First-principles data

[HSE06] LuZr3N4 (Cmmm, orthorhombic): calculated Eg = 0.00 eV
[RPA@r²SCAN] CaMg2H6 (P4/mmm): heat of formation = -0.39 eV atom⁻¹
[LDA] Tl2Li3I5 (C2/m) (remark: doubtful: this method may have relaxed the cell to another structure than the given one): heat of formation = -1.43 eV atom⁻¹
[PBEsol] PbCd2S3 (Imm2, orthorhombic), uniaxial [001] strain of +1.5%: elastic strain energy = 0.300 meV per atom, uniaxial normal stress (compression negative) = 0.238 GPa
[DD-r²SCANH] CClF3 (Cmc2_1, orthorhombic), at 6 GPa: calculated Eg = 11.59 eV
[r²SCAN] Cu3Al (Imm2, orthorhombic), lattice parameters set to Ag3Al values: min. optical phonon freq. at Γ (imag. as negative) = 50.04 1/cm
[PBEsol] Nb2HfC3 (Immm, orthorhombic): heat of formation = -0.77 eV atom⁻¹
[HSE06] BaPO3 (R3m, rhombohedral): heat of formation = -2.37 eV atom⁻¹
[AM05] SrV2O6 (C2/m, monoclinic): calculated Eg = 2.85 eV
[r²SCAN] TaV (P4/mmm, tetragonal), m/n superlattice, m = 3, n = 3: V/N = 15.8 Å3/atom
[r²SCAN] BaZnGa (P6_3/mmc, hexagonal) (remark: without LO-TO splitting): ω_max(Γ) = 178 1/cm
[rMS-RPBEl] TiCoPtGa (I-4m2), at 4 GPa: near-Fermi-level density of states (DOS, window half-width ≈ 0.2 eV) = 0.244 states/eV per atom, Fermi-surface average of vF = 2.833 10⁵ m/s
[PBEsol] KSeO2F (P21/m), +0.8% uniaxial strain along [100]: min. optical phonon freq. at Γ (imag. as negative) = 45.88 1/cm
[PBEsol] PdNiP (P-62m, hexagonal): near-Fermi-level density of states (DOS, window half-width ≈ 0.2 eV) = 0.636 states/eV per atom
[GW (G0W0@r²SCAN)] CdZnSSe (Pmm2, orthorhombic): calculated Eg = 2.14 eV; vs experiment: Cd0.5Zn0.5S0.5Se0.5 (wurtzite, P63mc): band gap = 2.43 eV (film, 300 K, optical transmission)
[PET-OMat-S (machine-learned potential)] BaSr3Cu4Sb4 (C2/m): min. optical phonon freq. at Γ (imag. as negative) = 56.46 1/cm